When Rb3KPd2As2 [Pm] is calculated with r²SCAN+rVV10, the magnetic moment on the palladium atom is 0.16 Bohr magnetons. When rhombohedral PdF3 [R-3c] is calculated with r2SCAN, the magnetic moment on the palladium atom is 0.69 Bohr magnetons and the magnetic moment on the fluorine atom is 0.07 Bohr magnetons. When PdF3 (R-3) is measured, the ordered moment is 1.75 μB (powder, for Pd, neutron diffraction). When triclinic NiMn2SnO6 [P1] is calculated with r²SCAN+U, the magnetic moment on the nickel atom is -1.69 Bohr magnetons. We ran r2SCAN on hexagonal Gd5Sn3 [P6_3/mcm] and found that its magnetic moment on the tin atom is -0.16 Bohr magnetons. We ran r2SCAN on tetragonal CaMnRuGe2 [I-4m2] and found that its magnetic moment on the calcium atom is -0.05 Bohr magnetons, its magnetic moment on the manganese atom is 3.37 Bohr magnetons, its magnetic moment on the ruthenium atom is -0.08 Bohr magnetons and its magnetic moment on the germanium atom is -0.08 Bohr magnetons. We ran r2SCAN on tetragonal Ni9Pt2Sb [P4/mmm] and found that its magnetic moment on the platinum atom is 0.29 Bohr magnetons. When monoclinic NaFeAmWO6 [P2_1] is calculated with r²SCAN+U, the magnetic moment on the iron atom is -3.43 Bohr magnetons and the magnetic moment on the americium atom is 5.41 Bohr magnetons. We ran r2SCAN on NbMnSn4 [P6222] and found that its magnetic moment on the niobium atom is -0.07 Bohr magnetons and its magnetic moment on the manganese atom is 3.72 Bohr magnetons. When monoclinic Cs2Pu3RuO12 [C2/m] is calculated with r2SCAN, the magnetic moment on the ruthenium atom is 1.39 Bohr magnetons. When cubic LuUF6 [Fm-3m] is calculated with r²SCAN+U, the magnetic moment on the uranium atom is 2.50 Bohr magnetons. When YFe2Al [Pmma] is calculated with r2SCAN, the magnetic moment on the yttrium atom is -0.17 Bohr magnetons and the magnetic moment on the aluminum atom is -0.08 Bohr magnetons. When orthorhombic HfNiRhPd [Pmmm] is calculated with r2SCAN, the magnetic moment on the hafnium atom is -0.06 Bohr magnetons, the magnetic moment on the nickel atom is 0.50 Bohr magnetons, the magnetic moment on the rhodium atom is 0.20 Bohr magnetons and the magnetic moment on the palladium atom is 0.10 Bohr magnetons. When triclinic MnAm(SeO3)2Cl [P-1] is calculated with r²SCAN+U, the magnetic moment on the manganese atom is 4.24 Bohr magnetons, the magnetic moment on the americium atom is 5.49 Bohr magnetons and the magnetic moment on the chlorine atom is 0.03 Bohr magnetons. When K2BaMnBr6 [P21/c] is calculated with r²SCAN+U+rVV10, the magnetic moment on the manganese atom is 4.57 Bohr magnetons. When tetragonal CrMnFe2N [P4/mmm] is calculated with r2SCAN, the magnetic moment on the chromium atom is -2.49 Bohr magnetons, the magnetic moment on the manganese atom is 3.66 Bohr magnetons, the magnetic moment on the iron atom is 2.26 Bohr magnetons and the magnetic moment on the nitrogen atom is 0.12 Bohr magnetons. When Ca2Ni3RuAs4 [P-4m2] is calculated with r2SCAN, the magnetic moment on the ruthenium atom is 0.27 Bohr magnetons. When tetragonal Fe4Ni5Rh4 [I4/m] is calculated with r2SCAN, the magnetic moment on the iron atom is 3.23 Bohr magnetons and the magnetic moment on the rhodium atom is 0.79 Bohr magnetons. We ran r²SCAN+U on CoRhF6 [C2] and found that its magnetic moment on the cobalt atom is 2.72 Bohr magnetons and its magnetic moment on the rhodium atom is 0.54 Bohr magnetons. We ran r²SCAN+U on Mg30FeAlO32 [P4/mmm] and found that its magnetic moment on the iron atom is 2.66 Bohr magnetons. We ran r2SCAN on cubic Zr4Ni7Ge6 [Im-3m] and found that its magnetic moment on the zirconium atom is 0.14 Bohr magnetons. When CoNi5 [C2/m] is calculated with r2SCAN, the magnetic moment on the cobalt atom is 1.99 Bohr magnetons. We ran r2SCAN on tetragonal CoRhPt6 [P4/mmm] and found that its magnetic moment on the cobalt atom is 2.29 Bohr magnetons and its magnetic moment on the rhodium atom is 0.97 Bohr magnetons. When trigonal K2RaMnV2O8 [P-3m1] is calculated with r²SCAN+U, the magnetic moment on the manganese atom is 4.23 Bohr magnetons and the magnetic moment on the vanadium atom is 0.07 Bohr magnetons. When rhombohedral Na4ScPu3Se8 [R-3m] is calculated with r²SCAN+rVV10, the magnetic moment on the scandium atom is 0.04 Bohr magnetons and the magnetic moment on the plutonium atom is 4.81 Bohr magnetons.